Calculated properties

- SnPtS2Te2 [Cm]: PET-MAD-S 1.6 (machine-learned potential) V/N 27 A^3/atom
- rutile SnO2 [P42/mnm], started as Imma: rigid-ion Morse (force field) V/N 12 A^3/atom [lab value: volume 11.92 Å³/atom (diffraction)]
- 14H-silicon carbide, (10-10) plane strained biaxially by +1.5%: Vashishta (force field) V/N 11 A^3/atom [lab value: unstrained SiC (P3m1): volume 10.35 Å³/atom (diffraction)]
- Zr2CoAg [Amm2], -0.5% biaxial strain in the (010) plane: PET-OMat-S (machine-learned potential) V/N 19 A^3/atom
- CSi₇ [P3m1], external pressure of 1.5 GPa: GFN1-xTB (tight binding) V/N 19 A^3/atom
- Sb2AlAs3 [I-4m2]: PBE+D3(BJ) V/N 28 A^3/atom
- Ga₃Al₂N₂Sb₃ [Cm]: PBEsol V/N 20 A^3/atom
- 4H-Ag [P63/mmc], started as P63/mmc: SCC-DFTB (tight binding) V/N 19 A^3/atom [lab value: volume 18.04 Å³/atom (diffraction)]
- BaAl2Si2 [Pnma], -2.25% biaxial strain in the (001) plane: PBE V/N 23 A^3/atom [lab value: unstrained BaAl2Si2 (Pnma): volume 23.16 Å³/atom (298 K, diffraction)]
- GeSiO₄ [Cmmm], ε_[001] = +1.2%, uniaxial: PET-OMAD-S+D3(BJ) (machine-learned potential) V/N 9 A^3/atom
- SnGeSSe3 [Pm]: PBE+D3(BJ) V/N 23 A^3/atom
- In2NP [P-6m2]: rev-vdW-DF2 V/N 25 A^3/atom
- CsCl-type ruthenium monosilicide: PBE V/N 13 A^3/atom
- WSSe [Cm], ε_[010] = +3%, uniaxial: PBE+D3(BJ) V/N 19 A^3/atom
- wurtzite AlN [P63mc]: PBE V/N 11 A^3/atom [lab value: volume 10.43 Å³/atom (diffraction)]
- Mg₆STe₅ [Cm]: PBE V/N 32 A^3/atom
- wurtzite GaN [P63mc], -1% uniaxial strain along [1-100]: WC V/N 11 A^3/atom [lab value: unstrained GaN (P63mc): volume 11.52 Å³/atom (diffraction)]
- WCrCN [I-4m2]: PET-OMat-S (machine-learned potential) V/N 10 A^3/atom
- Ba₂ZrSnO₆ [P4/mmm], (110) plane strained biaxially by +2.4%: PBEsol V/N 15 A^3/atom
- ScB₅N₆ [P-62m]: PBE+D3(BJ) V/N 9 A^3/atom
- ZrVN2 [Pmmn]: LDA (remark: doubtful) V/N 10 A^3/atom
- HfPtSe₄ [C2/m], (100) plane strained biaxially by -1%: vdW-DF-C09 V/N 22 A^3/atom
- InGaAl₂As₃Sb [P2₁], external pressure of 3 GPa: PBEsol V/N 24 A^3/atom
- Ga₃AlP₃As [R3m], (11-20) plane strained biaxially by -3%: GFN1-xTB (tight binding) V/N 22 A^3/atom